Calculated properties

hybrid DFT (HSE06) gives alpha-tellurium dioxide (P41212) a mean atomic volume of 15 Å³/atom. Experiment gives it a volume of 14.70 Å³/atom (diffraction).

rev-vdW-DF2 gives K4Sr3Bi(CO3)4SF3 (Pmm2) a decomposition energy (negative if stable) of 38 meV/atom.

DFT (r2SCAN) gives the (001) surface plane of WRuB4 (Pmma) a vacuum work function of 4.6 eV.

r2SCAN+rVV10 gives YBe2(BO3)2(OH) (C2) an E_f of -2.8 eV/atom.

hybrid DFT (HSE06) predicts that chalcopyrite-type LiPN2 has a theoretical smallest direct band-gap energy E_g,dir of 6.06 eV, a volumetric mass density of 2.96 g/cm3 and a decomposition energy (negative if stable) of -210 meV/atom.

strained cells' stresses (r2SCAN) predicts that Ag2CdGeS4 (I-42m) (temperature: 900, bands: hse06, carriers: holes, doping: 19) has a longitudinal modulus C_L as entered in AMSET of 83 GPa.

DFT (r2SCAN) predicts that the (11-20) surface plane of tungsten triboride (P-3m1) has a surface energy γ of 3.5 J/m^2.

r2SCAN+U predicts that Ba2LaMoO6 (C2/m) has a maximum magnetic moment on an individual atom of 0.52 μ_B, a μ_0M of 0.00 T and a magnetic energy difference ΔE = E_other − E_FM (lowest-energy other order) of -11 meV per magnetic atom.

DFT (r2SCAN) predicts that VCoSi (Pnma) has an E_f of -0.6 eV/atom.

r2SCAN, quasi-harmonic to first order gives RhBO3 (R-3c) an average linear CTE at 300 K (r2SCAN) of 4.2 ppm/°C, a r²SCAN mean coefficient of linear thermal expansion (CLTE) between 300 and 1000 K of 5.8 ppm/°C, an average Grüneisen parameter at 300 K (r2SCAN) of 1.00 and a constant-volume thermal pressure coefficient at 300 K from the r2SCAN functional of 2.70 MPa/K.

r2SCAN+rVV10 predicts that LuBiCl6 (R-3) has an E_f of -1.9 eV/atom.

DFT (r2SCAN) gives In2MoO6 (P321) a volumetric mass density of 6.37 g/cm3, a decomposition energy (negative if stable) of 51 meV/atom and a cohesive energy E_c of 4.95 eV/atom.

DFT (PBEsol) predicts that the (221) surface plane of VRu3 (Pm-3m) has a vacuum work function of 4.6 eV.

DFT (r2SCAN) predicts that the (0001) surface of BaHg5 (P6/mmm) (remark: perhaps lowered by a distortion) has a surface energy γ of 0.3 J/m^2.

r2SCAN+rVV10 predicts that BiSb2As (R3m) has an E_f of 0.0 eV/atom.

DFT (r2SCAN) gives calcium-intercalated graphite (CaC6) a mean atomic volume of 10 Å³/atom.